DFT results

Within PBE+D3(BJ), BiSbSeTe2 in P2_1/m (+2.4% biaxial strain in (010), no Poisson relaxation) is found to have an E_strain of 8.138 meV per atom and an avg. in-plane stress (+ = tension) of 1.582 GPa.
SbVS4 in P3m1 ((0001) in-plane biaxial strain of -3%) was studied in PBE+D3(BJ), where its mean density of states in a window of roughly ±0.2 eV centred on E_F equals 0.445 states/eV per atom, its spin polarization around the Fermi energy equals 25.89 %, its maximum atom-resolved spin moment equals 1.034 μ_B, its E_strain equals 17.64 meV per atom and its avg. in-plane stress (+ = tension) equals -4.864 GPa.
Within GGA-PBEsol, Sc2In2AlN5 in R3m is found to have a unit-cell edge length a of 3.161 angstrom, a lattice parameter c of 38.66 angstrom, a density of 6.202 g cm⁻³, a nearest-neighbor distance averaged over all atoms of 2.213 angstrom, a minimum first-shell coordination distance d_min of In of 2.282 angstrom and a maximum first-shell In–neighbour separation r_max of 2.321 angstrom.
Ta4Co7Cu in C2/m (+1% biaxial strain in (100), no Poisson relaxation) was studied in AM05, where its mean density of states in a window of roughly ±0.4 eV centred on E_F equals 1.360 states/eV per atom, its E_strain equals 4.898 meV per atom and its avg. in-plane stress (+ = tension) equals 6.054 GPa.
Within GGA-PBEsol, Lu2Sc2Si3 in P-6m2 is found to have a mean atomic volume of 24 Å³ per atom.
ScTiO3 in R-3c was studied in GGA-PBEsol, where its mean density of states in a window of roughly ±0.2 eV centred on E_F equals 0.451 states/eV per atom, its spin polarization around the Fermi energy equals 73.36 % and its maximum atom-resolved spin moment equals 0.703 μ_B.
Within PET-OMat-S (machine-learned potential), Cd2STe in P3m1 is found to have a frequency of the lowest Γ-point optical mode (negative values denote imaginary frequencies) of 34.10 cm⁻¹.
B2 InTe was studied in PBE+D3, where its compression modulus equals 37 GPa. Experiment gives it a bulk modulus of 90.2 GPa (8-coordinate, high-pressure phase).
Hf2RuVO8 in Cmm2 was studied in SCAN (remark: doubtful: the average over energy may be far from the value at the Fermi level itself, and can even change the other way), where its mean density of states in a window of roughly ±0.4 eV centred on E_F equals 0.286 states/eV per atom and its spin polarization around the Fermi energy equals -94.62 %.
Within GGA-PBEsol, PdPtMn2 in F-43m (remark: not the ground state) is found to have a ΔE_f of 0.1 eV per atom.
CaCl2 in Fm-3m ((001) in-plane biaxial strain of +1%) was studied in PBE+D4, where its mean atomic volume equals 25 Å³ per atom. When unstrained CaCl2 (Pnnm) is measured, the volume is 28.09 Å³/atom (diffraction).
CdO in Fm-3m was studied in GGA-PBE, where its G_VRH equals 43.48 GPa, its VRH Young's modulus equals 117.1 GPa, its single-crystal elastic constant C11 equals 179.4 GPa, its single-crystal elastic constant C12 equals 100.7 GPa, its single-crystal elastic constant C44 equals 46.45 GPa and its Poisson's ratio from the Hill-averaged bulk and shear moduli equals 0.346.
Cs2HgPBr6 in P4/mmm was studied in GGA-PBEsol, where its mean atomic volume equals 32 Å³ per atom.
Within vdW-DF2, ZnSiN2 in R-3m is found to have a hole effective mass m_h* harmonically averaged over directions of 0.699 m_e, a G_VRH of 58.12 GPa, a VRH Young's modulus of 157.7 GPa, a single-crystal elastic constant C11 of 467.8 GPa and a single-crystal elastic constant C12 of 111.1 GPa.
Pb2HfTiO6 in P4mm (input geometry with Cm symmetry) was studied in MACE-MPA-0 (machine-learned potential), where its ΔE_f equals -2.6 eV per atom.
Within GGA-PBEsol, RuVO4 in Cmmm (-0.5% biaxial strain in the (001) plane) is found to have a mean atomic volume of 10 Å³ per atom.
cubic ZnS (+2.4% biaxial strain in (001), no Poisson relaxation) was studied in LDA, where its hole effective mass m_h* harmonically averaged over directions equals 0.336 m_e and its E_strain equals 11.48 meV per atom. As measured, unstrained ZnS (zincblende, F-43m) has a hole mass of 0.59 m_e (300 K).
Within LDA+U, CdCoTe2 in P-4m2 is found to have a total magnetic moment per atom of 0.0 μ_B/atom.
WCoGe in P-62m was studied in LDA, where its total magnetic moment per atom equals 0.2 μ_B/atom.
LiMgVO4 in Cmcm was studied in PBE+U, where its unit-cell edge length a equals 5.707 angstrom, its unit cell dimension b equals 8.696 angstrom and its lattice parameter c equals 6.292 angstrom. As measured, LiMgVO4 (Cmcm) has a = 5.628, b = 8.612, c = 6.238 Å (293 K, diffraction, on the paper's own axes).
Within WC, Sr2ScNbO6 in I4/m (under uniaxial strain of +3% in the [100] direction) (remark: doubtful: the result may have an error that comes from the set-up or the analysis) is found to have an electron effective mass of 0.73 m_e.
ScTaO4 in Cmc21 (+2% biaxial strain in the (001) plane) was studied in GGA-PBE, where its calculated bandgap equals 3.1 eV.
Within SCAN, Re3B in Cmcm (under uniaxial strain of -1.5% in the [100] direction) is found to have a mean density of states in a window of roughly ±0.2 eV centred on E_F of 0.494 states/eV per atom.
SrZn2Sb2 in P-3m1 (at 2 GPa) was studied in GGA-PBEsol, where its mean atomic volume equals 25 Å³ per atom. In experiments on SrZn2Sb2 (P-3m1) at ambient pressure, the volume is 27.06 Å³/atom (diffraction).